antiperovskite PdCo3N by r²SCAN -> volume 10.9 Å³/atom
RbGeCl3 in P21/m by HSEsol -> calculated band gap 4.51 eV [experimental value: optical gap = 3.9 eV (powder, UV-visible absorption edge)]
CuCa2O3 in Immm, double counting: following, kelvin: 600 by PBEsol+DMFT at 600 K -> magnetic ions' share of the states at the poorer edge of the gap by DMFT, taken as 0 if there is no gap or a wide band sets it 47 %
VBr3 in P63/mcm by r²SCAN+U+rVV10 -> largest atomic moment 1.80 μB, magnetisation 0.00 T, lead of parallel spins over the best other order -20 meV per magnetic atom
K2NiMnCl6 in P4/mbm by r²SCAN+U+rVV10 -> formation energy -1.71 eV/atom
PtCaF6 in R-3 by r²SCAN -> magnetic moment 0.00 μB/atom
PtC2O2Cl2 in Cmcm, gap: HSE06, wavelength: 589, thickness: 500 by r²SCAN+D4 with independent particles and HSE06's gap -> electronic permittivity by independent particles 3.16
Cr4B6O15 in P21 by r²SCAN+U (remark: the magnetic order is undecided) -> largest atomic moment 2.39 μB, lead of parallel spins over the best other order -40 meV per magnetic atom
CoSi2O5 in Cccm by r²SCAN+U -> largest atomic moment 2.49 μB, magnetisation 0.00 T, lead of parallel spins over the best other order -18.6 meV per magnetic atom
MnS2 in Pnnm by r²SCAN+rVV10 -> largest altermagnetic splitting 0.44 eV, mean altermagnetic splitting 0.081 eV, lead of the best altermagnetic order over the best other 28.4 meV per magnetic atom
V2B3 in Cmcm by PBE -> density 5.36 g/cm³, energy above competing phases -3 meV/atom, cohesive energy 6.71 eV/atom, states at Fermi level 0.41 per eV per atom
K2SbF5 in Cmcm by r²SCAN+rVV10 -> share of Sb s in the valence edge 30 %
BaGeF6 in R-3m by r²SCAN -> density 4.86 g/cm³, energy above competing phases -123 meV/atom, cohesive energy 4.77 eV/atom [experimental value: density = 4.56 g/cm³]
Cd2Pt2Mg3Sc5 in F-43m by r²SCAN -> magnetic moment 0.00 μB/atom
CsCdAs in Cmcm by HSE06 -> calculated band gap 0.99 eV
Fe2BaSe4 in I-4 by r²SCAN+rVV10 -> magnetic moment 0.00 μB/atom